scheelite-type CaMoO4 (I41/a, #88) / GGA-PBEsol / volume per atom 12.8 Å3/atom; vs experiment: volume 12.98 Å³/atom (diffraction)
NaTaN2 (R-3m, #166), -2.4% biaxial strain in the (11-20) plane / GGA-PBEsol / volume per atom 11.3 Å3/atom